Calculated properties

HfMnCo in Imma by SevenNet-0 (machine-learned potential) (remark: not the ground state) => shear modulus (VRH average) 38.78 GPa, polycrystalline Young's modulus (Hill) 106.6 GPa
Al2BP3 in C222 by PBEsol => density 2.546 g/cm^3, nearest-neighbor distance averaged over all atoms 2.138 Å, unit-cell edge length a 5.112 Å, b-axis lattice constant 15.35 Å, lattice parameter c 5.245 Å
indium(II) selenide, two-dimensional (2D) nanosheet by PBEsol+D3(BJ) (remark: without LO-TO splitting) => highest optical phonon frequency at Γ 235 cm^-1
hafnium zirconate in Pc, +1% biaxial strain in the (100) plane by LDA => average volume per atom 11.3 Å³/atom
cubic cerium(IV) oxide, +1% biaxial strain in the (001) plane, other dimensions held by r2SCAN => calculated smallest direct gap 2.260 eV; vs observed: unstrained CeO2 (cubic fluorite, Fm-3m): smallest direct gap = 3.27 eV (powder, UV-vis absorption)
cadmium(II) selenide in P3221, on the lattice of HgSe by LDA => calculated bandgap 0.00 eV; vs observed: unstrained CdSe (P63mc): band gap = 1.74 eV (300 K)
ZrNb5CN5 in P3m1, +1% uniaxial strain along [11-20] by r2SCAN => average volume per atom 11.0 Å³/atom
Si4CGe3 in Amm2, -1.5% uniaxial strain along [100] by PBEsol => unit-cell edge length a 3.654 Å, b-axis lattice constant 7.483 Å, lattice parameter c 10.60 Å, density 3.922 g/cm^3, nearest-neighbor distance averaged over all atoms 2.161 Å, min. Ge–1NN distance 2.297 Å
PtCu2Al in C2/m, +2% uniaxial strain along [100] by PBE => calculated bandgap 0.00 eV
Cu2InAlTe4 in I-4, -2.4% uniaxial strain along [110] by LDA (remark: doubtful: it includes the strain energy of another functional's geometry) => E(ε) − E(0) 1.371 meV atom⁻¹
CdGeNSb in P3m1 by PET-OMat-S (machine-learned potential) => minimum optical phonon frequency ω_min at the Γ point (imaginary modes negative) 56.16 cm^-1
GaIn2PAs2 in I-4m2 by PBE => E_f -0.26 eV per atom